Calculated properties

Task: estimate the optPBE-vdW result for MgSc2GeO6 (P-6m2).
Answer: electron band mass 0.66 mₑ

Task: estimate the BEEF-vdW result for TiCo (Pm-3m) (-1.2% uniaxial strain along [111]).
Answer: atomic orbital magnetic moment (most magnetic element) 0.037 Bohr magnetons, strain energy Es 1.256 meV/atom and tension-positive uniaxial stress -2.265 GPa

Task: estimate the r²SCAN+rVV10 result for HgMn3Se3Te (P3m1) (treated as non-magnetic).
Answer: energy referenced to the solution from a ferromagnetic initial guess 2516 meV per Mn atom

Task: estimate the DFT-HSE06 result for intermetallic Fe6GaCd (P4/mmm) (remark: doubtful: it relaxed to a cell whose proportions differ from the given one's by over 8%).
Answer: formation enthalpy 0.04 eV/atom

Q: What does DFT-r2SCAN give for ordered LiTaSe0.5Te1.5 (P3m1)?
A: The θD from elastic constants is 262.0 K.

Task: estimate the PET-OMat-S (machine-learned potential) result for Cu2AlBSe4 (Ama2).
Answer: bulk modulus 70 GPa

Task: estimate the DFT (LDA) result for Pb3ZnSSe3 (Cm) (remark: doubtful: it includes the strain energy of another functional's geometry).
Answer: formation enthalpy -0.47 eV/atom

Task: estimate the r²SCAN+rVV10 result for Ga7P2As3Sb2 (Cm).
Answer: formation enthalpy -0.35 eV/atom

Task: estimate the r²SCAN+rVV10 result for the magnesium bismuth oxide MgBi2O4 (C2/m).
Answer: calculated direct band gap 2.523 eV

Task: estimate the DFT-PBEsol result for AuGa3As2Se2 (P-4m2).
Answer: V/N 23.5 Å³/atom

Q: What does vdW-DF-C09 give for ordered Hf0.25Zr0.75P (P-3m1) (P-3m1 ordering, 5% unlike pairs) (remark: doubtful: it includes the strain energy of another functional's geometry)?
A: The energy relative to the ordered P3m1 structure is 1.246 meV/atom.

Q: What does DFT-r2SCAN give for the neptunium palladium silicide NpPd2Si2 (I4/mmm) (+2.4% isotropic strain within the (110) plane) (remark: not the ground state)?
A: The V/N is 17.7 Å³/atom.

Q: What does DFT-PBEsol give for the yttrium scandium copper oxide YScCu2O4 (P-3m1) (biaxially strained by -3.6% in the (0001) plane, cell otherwise fixed) (remark: doubtful)?
A: The harmonic average of the effective mass of holes over crystal directions is 1.472 mₑ.

Q: What does DFT-r2SCAN give for intermetallic AgZn5 (Cmmm) (-2.4% isotropic strain within the (001) plane)?
A: The a-axis lattice constant is 3.777 Å, the b is 11.54 Å, the lattice parameter c is 3.959 Å, the density is 8.366 g/cm3, the mean nearest-neighbor separation is 2.666 Å and the minimum first-shell distance around Zn is 2.635 Å.

Q: What does PET-MAD-S 1.6 (machine-learned potential) give for intermetallic SrAu4In2 (I4/mmm)?
A: The formation enthalpy is -0.48 eV/atom.

Q: What does PET-OMat-S (machine-learned potential) give for ZnAsP (I212121) (remark: without LO-TO splitting)?
A: The highest optical phonon frequency at Γ is 361 cm^-1.

Task: estimate the DFT-HSE06 result for the iron cobalt nickel germanide Fe2CoNiGe8 (Immm) (-0.8% isotropic strain within the (010) plane).
Answer: mean density of states in a window of roughly ±0.4 eV centred on EF 0.191 states/eV per atom, spin polarisation in the vicinity of the Fermi level 20.45 % and largest on-site spin moment 1.399 Bohr magnetons

Task: estimate the AM05 result for intermetallic ZnAuAg3 (P1).
Answer: mean density of states in a window of roughly ±0.4 eV centred on EF 0.259 states/eV per atom

Q: What does DFT-PBEsol give for the neodymium bismuth telluride NdBiTe (P4/nmm) (remark: doubtful: the run may have ended in a false, metastable or unconverged electronic or spin state)?
A: The density is 8.954 g/cm3, the mean nearest-neighbor separation is 3.163 Å, the a-axis lattice constant is 4.415 Å, the lattice parameter c is 9.149 Å and the average distance from the Nd site to its 9 nearest neighbors is 3.307 Å.
Experimentally, it has a = 4.425, c = 9.377 Å (ZrSiS-type tetragonal, 300 K, powder XRD).

Q: What does HSEsol+SOC give for intermetallic CeNi (R-3m)?
A: The calculated VBM–CBM gap is 0.00 eV.
In experiments on CeNi (Cmcm), the band gap is 0 eV (a metal, no gap).

Task: estimate the DFT-PBEsol result for Fe5Sn2Si (Cmmm) (remark: not the ground state).
Answer: a-axis lattice constant 5.767 Å, b 12.04 Å, lattice parameter c 5.770 Å, density 9.028 g/cm3 and mean nearest-neighbor separation 2.471 Å

Task: estimate the TASK result for Al4GaNP4 (Imm2) (remark: doubtful: the differences between the cells may be largely numerical noise or rounding).
Answer: electron band mass 0.30 mₑ

Q: What does DFT-PBEsol give for intermetallic Ta5WV4 (P4/mmm) (remark: without LO-TO splitting)?
A: The highest optical phonon frequency at Γ is 243 cm^-1.

Q: What does optB88-vdW give for MoSiO2 (P3m1) (under an applied pressure of 4 GPa)?
A: The mean density of states in a window of roughly ±0.2 eV centred on EF is 0.303 states/eV per atom and the average band velocity magnitude at EF is 5.756 10⁵ m/s.